Calculated properties

At the LDA level, Ga7CCl12 (R-3) shows a mean atomic volume of 19.8 Å³ per atom.
At the RPBE level, orthorhombic PtPdNiSi (Pmc2$_{1}$) shows a mean atomic volume of 14.4 Å³ per atom.
According to PET-OMat-S (machine-learned potential), α-aluminum arsenate (+3% biaxial strain parallel to (0001)) has a mean atomic volume of 15.3 Å³ per atom. Experiment gives unstrained AlAsO4 (P3121) a volume of 13.66 Å³/atom (diffraction).
At the rSCAN level, AlB2-type titanium diboride shows a mean atomic volume of 8.5 Å³ per atom. Experiment gives TiB2 (P6/mmm) a volume of 8.59 Å³/atom (diffraction).
According to PBEsol, high tridymite (silica) (-2.4% biaxial strain parallel to (0001)) has a mean atomic volume of 16.6 Å³ per atom. In the lab, unstrained SiO2 (P63/mmc) shows a volume of 15.23 Å³/atom (diffraction).
According to PET-OMat-S+D3(BJ) (machine-learned potential), hexagonal Ge$_{3}$Hf$_{3}$N$_{8}$ (P$\bar{6}$) (-2% biaxial strain parallel to (0001)) has a mean atomic volume of 14.3 Å³ per atom.
According to optB88-vdW, trigonal niobium disulfide (P$\bar{3}$m1) (+1% biaxial strain parallel to (0001)) has a mean atomic volume of 20.0 Å³ per atom.
According to CHGNet 0.3.0 (machine-learned potential), rock-salt lithium chloride (-1% biaxial strain parallel to (001)) has a mean atomic volume of 17.0 Å³ per atom. When unstrained LiCl (Fm-3m) is measured, the volume is 17.00 Å³/atom (diffraction).
According to PBE, monoclinic BaTaNb$_{2}$O$_{6}$ (Cm) has a mean atomic volume of 14.7 Å³ per atom.
According to TPSS, osbornite (titanium nitride) ([111] axis strained uniaxially by -1.2%) has a mean atomic volume of 9.5 Å³ per atom. In experiments on unstrained TiN (Fm-3m), the volume is 9.51 Å³/atom (diffraction).
At the PBEsol level, Ge2SbAuTe5 (P3m1) shows a mean atomic volume of 26.4 Å³ per atom.
At the GFN1-xTB (tight binding) level, rock-salt lead telluride (Fm$\bar{3}$m) (under 1 GPa) shows a mean atomic volume of 29.9 Å³ per atom. Experimentally, PbTe (Fm-3m) at ambient pressure has a volume of 33.36 Å³/atom (120 K, diffraction).
At the MACE-MPA-0 (machine-learned potential) level, orthorhombic Pt$_{3}$Cu (Pmmm) ([001] axis strained uniaxially by +2.4%) shows a mean atomic volume of 14.9 Å³ per atom.
At the EAM (force field) level, monoclinic CoNi$_{2}$Cu$_{3}$ (Cm) shows a mean atomic volume of 11.8 Å³ per atom.
According to EAM (force field), tetragonal Fe$_{6}$PdNi (P4/mmm) (remark: doubtful: it relaxed to a cell whose proportions differ from the given one's by over 8%) has a mean atomic volume of 12.0 Å³ per atom.
At the SevenNet-l3i5 (machine-learned potential) level, orthorhombic Ni$_{8}$As$_{6}$BiSb (Fmm2) ([001] axis strained uniaxially by -1.5%) shows a mean atomic volume of 15.5 Å³ per atom.
At the LAK level, orthorhombic ordered HfSi$_{0.5}$Ge$_{0.5}$ (Pmmm) shows a mean atomic volume of 18.6 Å³ per atom.
According to PBE+U, FeCoTe3O8 (C2) has a mean atomic volume of 15.5 Å³ per atom.
According to PBEsol, rhombohedral YSc$_{2}$Al$_{2}$N$_{5}$ (R3m) (10% unlike-species pairs, R3m ordering) has a mean atomic volume of 10.6 Å³ per atom.
According to SevenNet-0 (machine-learned potential), tetragonal BaCuRuAs$_{2}$ (I$\bar{4}$m2) ([001] axis strained uniaxially by +3%) has a mean atomic volume of 21.8 Å³ per atom.
According to SCAN, cubic tungsten (Fm$\bar{3}$m) has a mean atomic volume of 15.7 Å³ per atom. Measurements on W (Im-3m) find a volume of 15.85 Å³/atom (298 K, diffraction).
According to PBEsol, cubic Ag$_{3}$NO$_{4}$ (P$\bar{4}$3n) has a mean atomic volume of 12.4 Å³ per atom.
At the PBE level, tetragonal Y$_{3}$Mn$_{6}$Al$_{2}$ (I$\bar{4}$2m) shows a mean atomic volume of 17.9 Å³ per atom.
At the MACE-MPA-0+D3(BJ) (machine-learned potential) level, trigonal BiSbTe$_{2}$ (P3m1) shows a mean atomic volume of 32.7 Å³ per atom.